Q: What does PBEsol give for Bi-IV (+1.5% biaxial strain in the (100) plane)?
A: The length of lattice vector a is 11.05 Å, the lattice parameter b is 6.713 Å, the cell parameter along the c axis is 6.721 Å, the calculated density is 11.14 g/cm³, the mean nearest-neighbour (NN) spacing is 3.311 Å and the min. Bi–1NN distance is 3.257 Å.
Measurements on Bi (Cmce) find a = 4.53, c = 4.87 Å (film, 1 layer, 295 K, STM, on the paper's own axes). Measurements on unstrained Bi (A7, R-3m) find a density of 9.79 g/cm³ (298 K).

Task: estimate the PBEsol result for B$_{2}$CS (#160) (at 1.5 GPa).
Answer: length of lattice vector a 2.887 Å, calculated density 3.087 g/cm³, mean nearest-neighbour (NN) spacing 1.682 Å, min. S–1NN distance 1.890 Å, d$_{max}$ from S to its first coordination shell 1.890 Å and change in cell volume -1.114 %

Task: estimate the r2SCAN result for CuIn$_{2}$GeO$_{6}$ (#187) (+1.2% biaxial strain in the (0001) plane).
Answer: length of lattice vector a 3.478 Å, cell parameter along the c axis 11.29 Å, calculated density 6.482 g/cm³, mean nearest-neighbour (NN) spacing 1.946 Å, min. O–1NN distance 1.791 Å and d$_{max}$ from O to its first coordination shell 2.112 Å

Task: estimate the PBE result for Ba$_{2}$RuNbO$_{6}$ (#123).
Answer: length of lattice vector a 4.099 Å, cell parameter along the c axis 8.095 Å, calculated density 6.895 g/cm³, mean nearest-neighbour (NN) spacing 2.173 Å, min. O–1NN distance 1.971 Å and d$_{max}$ from O to its first coordination shell 2.077 Å

Task: estimate the r2SCAN result for B11 ZrAg (P4/nmm).
Answer: length of lattice vector a 3.479 Å, cell parameter along the c axis 6.613 Å, calculated density 8.259 g/cm³, mean nearest-neighbour (NN) spacing 2.908 Å and shortest Ag nearest-neighbor distance 2.878 Å
When it is measured, a = 3.47 Å (TiCu type (B11)).

Q: What does PBE give for La3Ni2Ga9 (Immm)?
A: The length of lattice vector a is 4.340 Å, the lattice parameter b is 10.01 Å and the cell parameter along the c axis is 12.57 Å.

Task: estimate the PBE+D3(BJ) result for InGaS$_{2}$ (#187) (at 1.5 GPa).
Answer: length of lattice vector a 3.695 Å, cell parameter along the c axis 15.48 Å, calculated density 4.511 g/cm³, mean nearest-neighbour (NN) spacing 2.428 Å, min. S–1NN distance 2.367 Å and d$_{max}$ from S to its first coordination shell 2.489 Å

Q: What does PBE give for karrooite (MgTi$_{2}$O$_{5}$) (+1.5% biaxial strain in the (001) plane)?
A: The length of lattice vector a is 3.811 Å, the lattice parameter b is 9.961 Å, the cell parameter along the c axis is 10.01 Å, the calculated density is 3.498 g/cm³, the mean nearest-neighbour (NN) spacing is 1.916 Å and the min. O–1NN distance is 1.829 Å.
When MgTi2O5 (Cmcm) is measured, a = 3.745, b = 9.749, c = 9.991 Å (powder XRD, on the paper's own axes). When unstrained MgTi2O5 (Cmcm) is measured, the density is 3.66 g/cm³ (theoretical full density).

Q: What does PBEsol give for Ga2PAs (Cmm2) (-1% uniaxial strain along [100])?
A: The length of lattice vector a is 7.766 Å, the lattice parameter b is 15.69 Å, the cell parameter along the c axis is 5.568 Å, the calculated density is 4.804 g/cm³, the mean nearest-neighbour (NN) spacing is 2.379 Å and the min. As–1NN distance is 2.418 Å.

Q: What does PBEsol give for Hf2ZrTiO8 (Pm) (-1.2% uniaxial strain along [001])?
A: The length of lattice vector a is 5.731 Å, the lattice parameter b is 3.399 Å, the cell parameter along the c axis is 7.194 Å, the calculated density is 7.854 g/cm³, the mean nearest-neighbour (NN) spacing is 2.016 Å and the min. Zr–1NN distance is 2.023 Å.

Task: estimate the PBE+D3(BJ) result for NbCl$_{2}$Br$_{2}$ (#8) (at 6 GPa).
Answer: length of lattice vector a 11.13 Å, lattice parameter b 6.746 Å, cell parameter along the c axis 7.985 Å, calculated density 4.871 g/cm³, mean nearest-neighbour (NN) spacing 2.412 Å and min. Br–1NN distance 2.439 Å

Q: What does PBEsol give for FeTi$_{2}$S$_{4}$ (#12) (+3% biaxial strain in the (001) plane)?
A: The length of lattice vector a is 12.60 Å, the lattice parameter b is 3.419 Å, the cell parameter along the c axis is 5.622 Å, the calculated density is 4.344 g/cm³, the mean nearest-neighbour (NN) spacing is 2.312 Å and the min. S–1NN distance is 2.236 Å.
As measured, FeTi2S4 (monoclinic Cr3S4 type, C2/m) has a = 5.949, b = 3.418, c = 11.509 Å (I2/m setting, powder XRD, on the paper's own axes). As measured, unstrained FeTi2S4 (heideite, C2/m) has a density of 3.95 g/cm³.

Task: estimate the PBEsol result for Ni$_{3}$Zn$_{3}$GaSb (#38).
Answer: length of lattice vector a 4.225 Å, lattice parameter b 5.417 Å, cell parameter along the c axis 9.434 Å, calculated density 8.671 g/cm³ and mean nearest-neighbour (NN) spacing 2.505 Å

Task: estimate the PBE+D3(BJ) result for TaMoS$_{4}$ (#187) (+0.5% biaxial strain in the (0001) plane).
Answer: length of lattice vector a 3.244 Å, cell parameter along the c axis 11.99 Å, calculated density 6.154 g/cm³, mean nearest-neighbour (NN) spacing 2.437 Å, min. Mo–1NN distance 2.420 Å and d$_{max}$ from Mo to its first coordination shell 2.420 Å

Task: estimate the PBE result for Tm$_{2}$Co$_{2}$Tl (#26).
Answer: length of lattice vector a 3.812 Å, lattice parameter b 7.185 Å and cell parameter along the c axis 7.141 Å

Task: estimate the PBE+U result for LiVAs$_{2}$O$_{7}$ (#4).
Answer: length of lattice vector a 5.092 Å, lattice parameter b 8.447 Å, cell parameter along the c axis 7.443 Å and lattice parameter β (conventional cell) 109.2 degrees